DFT results

compound  space group  case  functional  remark  result  expt.
cadmium tin oxide (CdSnO<sub>2</sub>)  P4mm  -  HSE06@PBE  -  theoretical min. direct gap 1.430 eV  -
strontium ruthenium niobium oxide (Sr<sub>2</sub>RuNbO<sub>6</sub>)  C2/m  -1% [010] uniaxial strain  SevenNet-0 (machine-learned potential)  -  energy difference ΔE with respect to the unstrained lattice 0.592 meV per atom; stress along the uniaxial loading direction (positive for tension) -1.472 GPa  -
beryllium cadmium mercury selenide (BeCd<sub>2</sub>HgSe<sub>4</sub>)  Pm  -  PET-OMAD-S (machine-learned potential)  -  modulus of rigidity (Hill average) 19.06 GPa; Young's modulus (Voigt–Reuss–Hill average) 51.24 GPa  -
hafnium tantalum niobium nitride (HfTaNbN<sub>3</sub>)  Imm2  8 GPa  PBEsol  -  longest Hf bond length in the first coordination shell 2.185 angstrom; relative volume variation -2.470 %  -
scandium indium nitride (Sc<sub>4</sub>InN<sub>5</sub>)  I4/m  -  PBEsol  -  average volume per atom 11 Å³/atom  -
manganese titanium oxide (MnTiO<sub>3</sub>)  R3c  -3% (0001) biaxial strain  mBJ  -  largest on-site spin moment 4.379 Bohr magnetons  unstrained MnTiO3 (R3c): ordered moment 3.9 μB (for Mn, at 2 K, by neutron diffraction)
antiperovskite Ti<sub>3</sub>InN  -  +0.75% [110] uniaxial strain  vdW-DF-cx  -  lowest zone-center optical phonon frequency (negative if imaginary) 150.8 1/cm  -
gold tin antimonide (AuSn<sub>2</sub>Sb<sub>2</sub>)  C222  -  r2SCAN+D3(BJ)  -  theoretical E<sub>gap</sub> 0.0 eV  -
S3 Te1 W2  Pmc2<sub>1</sub>  -  r2SCAN+rVV10  -  m<sub>h</sub>* (harmonic average over directions) 0.796 m0  -
magnesium mercury oxide (Mg<sub>5</sub>HgO<sub>6</sub>)  Cmmm  5 GPa  r2SCAN  -  lattice parameter a 4.354 angstrom; b-axis length 12.95 angstrom; lattice parameter c 4.321 angstrom; calculated density 5.701 g/cm^3; average nearest-neighbor distance ⟨d<sub>NN</sub>⟩ 2.083 angstrom; mean Hg-site bond distance (CN = 6) 2.230 angstrom  -
Sc3AlIn2N6  P31m  -  PBEsol  -  static ε<sub>r</sub> 13  -
tungsten niobium silicide (WNbSi<sub>4</sub>)  Cmmm  -  PET-OMAD-S (machine-learned potential)  -  formation energy per atom -0.5 eV atom⁻¹  -
indium gallium aluminum antimonide (In<sub>4</sub>GaAlSb<sub>6</sub>)  Cm  +2% [100] uniaxial strain  PBEsol  -  longest Al bond length in the first coordination shell 2.723 angstrom; mean transverse normal strain -0.652 %  -
W-Mn-Fe compound WMnFe<sub>4</sub>  P6<sub>3</sub>mc  -  PBEsol  -  net magnetic moment μ 1.0 μB per atom  -
erbium cobalt silver boride (ErCoAgB<sub>2</sub>)  I-4m2  -  r2SCAN  -  net magnetic moment μ 0.8 μB per atom  -
Br2 O2 Pb1 Zr1  P4mm  -  PBE+D3(BJ)  doubtful  m<sub>h</sub>* (harmonic average over directions) 1.032 m0  -